compound  symmetry  case  experimental value  functional  remark  result
InSbTe₃  -  two-dimensional (2D) nanosheet, uniaxial Δa/a0 = +2% at fixed transverse dimensions, with a the shortest lattice vector  -  PBE  doubtful  ionization energy 5.00 eV
wurtzite CuI  P6₃mc  -  CuI (zincblende, F-43m): band gap 3.12 eV (4 K, exciton absorption series)  PBEsol+D3  -  calculated Eg (direct) 0.699 eV
YInTe2Cl2  -  sheet  -  PBEsol  doubtful  ionization energy 5.79 eV
PbZnTe2  P-4m2  -  -  PBEsol  -  ΔEf -0.18 eV per atom
zinc-blende ZnS  F-43m  +2% strain along [111], no Poisson relaxation  -  revPBE+D3(BJ)  -  strain energy per atom 3.543 meV/atom; uniaxial normal stress (compression negative) 2.840 GPa
SiIn  I-4m2  -  -  PBEsol  -  ΔEf 0.35 eV per atom
mohite (Cu₂SnS₃)  -  -1.6% axial strain in the [010] direction  Cu2SnS3 (Cc): a = 6.653, b = 11.537, c = 6.665 Å (single crystal, single-crystal X-ray diffraction, on the paper's own axes); unstrained Cu2SnS3 (monoclinic, Cc): density 4.708 g/cm³ (single crystal, X-ray density)  LDA  -  a-axis length 6.570 angstrom; lattice parameter b 11.12 angstrom; unit-cell parameter c 6.595 angstrom; mass density 5.026 g cm⁻³; ⟨dNN⟩ 2.265 angstrom; minimum distance from Sn to its nearest neighbors 2.396 angstrom
Ru₂NiAl₃  Pmmm  +2.25% axial strain in the [100] direction  -  PBE  -  near-Fermi-level density of states (DOS, window half-width ≈ 0.4 eV) 0.369 states/eV per atom; strain energy per atom 4.874 meV/atom; uniaxial normal stress (compression negative) 5.140 GPa
stannite-type Cu₂CdSnSe₄  -  (001) in-plane biaxial strain of -1.6%  -  r2SCAN  -  lowest q = 0 optical phonon frequency ν_opt (minus sign if imaginary) 47.24 1/cm
RbLaSn₂O₆  P4/mmm  -  -  PBEsol  -  bulk modulus B 155 GPa
Ta₄Ru₂C₃N₃  P-62m  -  -  PBE+rVV10L  -  mean atomic volume 10.8 Å³ per atom
gray tin (Sn)  -  -  volume 34.19 Å³/atom (diffraction)  PBE  -  mean atomic volume 36.8 Å³ per atom
Sc₂SeTe₂  -  two-dimensional (2D) nanosheet, uniaxial strain εyy = -2.4%, y in-plane and ⊥ shortest lattice vector  -  PBE  doubtful  E_vac − E_CBM 4.72 eV
MgHgZn₃S₅  R3m  -  -  HSE06  -  calculated electronic band gap 1.95 eV
hexagonal FeGe  P6/mmm  spins ferromagnetic  FeGe (P213): volume 12.89 Å³/atom (diffraction)  TPSS  -  mean atomic volume 14.1 Å³ per atom
Ti₂Pt₂GeSi  Pmn2₁  -  -  r2SCAN  -  a-axis length 3.835 angstrom; lattice parameter b 6.400 angstrom; unit-cell parameter c 7.429 angstrom; mass density 10.69 g cm⁻³; ⟨dNN⟩ 2.494 angstrom; minimum distance from Ti to its nearest neighbors 2.646 angstrom